Calculated properties

* ordered PbHf0.5Ti0.5O3 (Pmm2), +2% uniaxial strain parallel to [010]: DFT-PBEsol atomic volume 13.4 A^3/atom
* AuZn2 (I4/mmm): PET-OMAD-S (machine-learned potential) atomic volume 14.9 A^3/atom
* monoclinic CoGe: DFT-PBEsol atomic volume 12.8 A^3/atom
* Nb2O5 (Cmmm), -0.8% uniaxial strain parallel to [100]: SevenNet-0 (machine-learned potential) atomic volume 14.4 A^3/atom; vs experiment: unstrained Nb2O5 (C2/c): volume 11.91 Å³/atom (diffraction)
* SrPbO3 (Pm-3m): DFT (r2SCAN) atomic volume 15.2 A^3/atom; vs experiment: SrPbO3 (Pnma): volume 14.54 Å³/atom (diffraction)
* ordered InP0.5As0.5 (Pm): DFT-PBEsol atomic volume 26.8 A^3/atom
* Ca2CoPd2Sb4 (I4/mmm): DFT-PBE atomic volume 23.0 A^3/atom
* BaTiAg2Sb4 (P4mm): DFT-PBEsol atomic volume 25.6 A^3/atom
* fluorite-type ScH2 (Fm-3m): DFT (LDA) atomic volume 8.5 A^3/atom; vs experiment: volume 9.12 Å³/atom (diffraction)
* PbSiO3 (Pm-3m), (111)-plane biaxial strain: +0.8%: DFT-PBE atomic volume 10.7 A^3/atom; vs experiment: unstrained PbSiO3 (P2/c): volume 14.79 Å³/atom (diffraction)
* Sn4CdS3Te2 (R3m): DFT-PBE atomic volume 27.2 A^3/atom
* monoclinic InSe: r2SCAN+rVV10 atomic volume 26.8 A^3/atom
* BaAg2Se2 (I4/mmm): SevenNet-0 (machine-learned potential) atomic volume 25.4 A^3/atom
* In5GaN6 (P3m1), -3% uniaxial strain parallel to [11-20]: DFT-PBEsol atomic volume 14.6 A^3/atom
* hexagonal La2O2S, -1.2% uniaxial strain parallel to [0001]: DFT-PBEsol atomic volume 19.1 A^3/atom; vs experiment: unstrained La2O2S (P-3m1): volume 19.70 Å³/atom (diffraction)
* ordered Ba2Mo0.5W0.5CrO6 (I4/mmm): MACE-MPA-0 (machine-learned potential) (remark: not the ground state) atomic volume 13.8 A^3/atom
* TaAs (I41md): SevenNet-0+D3(BJ) (machine-learned potential) atomic volume 17.1 A^3/atom
* InGa5As6 (P3m1), -1% uniaxial strain parallel to [0001]: GFN1-xTB (tight binding) atomic volume 24.1 A^3/atom
* ordered MgS0.5Se0.5 (P-4m2): PBE+D4 atomic volume 24.7 A^3/atom
* L10 NiFe, -0.5% uniaxial strain parallel to [100]: EAM (force field) atomic volume 10.3 A^3/atom; vs experiment: unstrained NiFe (P4/mmm): volume 11.49 Å³/atom (diffraction)
* ReMoS2Se2 (P3m1): DFT (LDA) atomic volume 18.0 A^3/atom
* PbSnSSe (Amm2), at 4 GPa: DFT (r2SCAN) atomic volume 24.6 A^3/atom
* CsAu3O2 (P-3m1), (10-10)-plane biaxial strain: -2.25%: DFT-PBE atomic volume 28.3 A^3/atom
* Sr2HfZrO6 (Pmma): MACE-MPA-0 (machine-learned potential) atomic volume 14.2 A^3/atom
* K2HgTiTe4 (I-42m), -3% biaxial strain in the (001) plane: MACE-MPA-0+D3(BJ) (machine-learned potential) atomic volume 31.5 A^3/atom
* ordered Pt2Ge0.5Si0.5 (C2/m), at 1.5 GPa: DFT-PBEsol atomic volume 15.7 A^3/atom
* orthorhombic PbBr2: r2SCAN+SOC atomic volume 31.9 A^3/atom; vs experiment: volume 30.34 Å³/atom (diffraction)
* Pb2ZrTiO6 (Amm2): DFT-PBE atomic volume 14.1 A^3/atom
* w-BN (P63mc), +1.2% biaxial strain in the (0001) plane: DFT-PBE atomic volume 6.1 A^3/atom; vs experiment: unstrained BN (F-43m): volume 5.91 Å³/atom (diffraction)
* FeCoB2 (P2_1/m), +1.5% uniaxial strain parallel to [010]: DFT-PBE atomic volume 7.9 A^3/atom
* fcc Au: DFT-PBE atomic volume 17.9 A^3/atom; vs experiment: volume 16.88 Å³/atom (293 K, diffraction)
* MnFe2Pd4Ni5 (P4mm), -1.2% biaxial strain in the (110) plane: PET-OMat-S (machine-learned potential) atomic volume 12.5 A^3/atom